PBE gives antifluorite K2Se a V/N of 38.7 Å^3/atom. Experiment gives it a volume of 37.69 Å³/atom (diffraction). PBEsol predicts that ordered Ga0.5Al0.5P (P3m1) has a V/N of 20.3 Å^3/atom. PET-OMAD-S+D3(BJ) (machine-learned potential) gives MgCdS2 (P3m1) (+1.5% uniaxial strain along [0001]) a V/N of 23.1 Å^3/atom. PET-OMAD-S (machine-learned potential) gives K (Im-3m) (at 4 GPa) a V/N of 43.4 Å^3/atom. As measured, K (Im-3m) at ambient pressure has a volume of 71.77 Å³/atom (66 K, diffraction). PBEsol gives ordered Mg0.5Zn0.5O (P4/mmm) a V/N of 9.5 Å^3/atom. PET-OMAD-S (machine-learned potential) predicts that α-MoB2 (P6/mmm) (external pressure of 15 GPa) has a V/N of 8.2 Å^3/atom. In the lab, MoB2 (P6/mmm) at ambient pressure shows a volume of 8.36 Å³/atom (diffraction). PBEsol predicts that calcium carbide (CaC2) (I4/mmm) (+1.6% (100) biaxial strain) has a V/N of 15.8 Å^3/atom. In experiments on unstrained CaC2 (P-1), the volume is 16.32 Å³/atom (diffraction). r²SCAN predicts that NaCl-type CaSe (external pressure of 6 GPa) has a V/N of 23.8 Å^3/atom. PBE gives zinc-blende ZnS a V/N of 20.1 Å^3/atom. In the lab, it shows a volume of 20.51 Å³/atom (diffraction). LDA gives ordered GaP0.25As0.75 (P-43m) a V/N of 21.3 Å^3/atom. PBEsol predicts that potarite (HgPd) has a V/N of 17.1 Å^3/atom. As measured, it has a volume of 16.95 Å³/atom (diffraction). r²SCAN gives Pt (external pressure of 10 GPa) a V/N of 14.8 Å^3/atom. Experiment gives Pt (Fm-3m) at ambient pressure a volume of 15.08 Å³/atom (diffraction).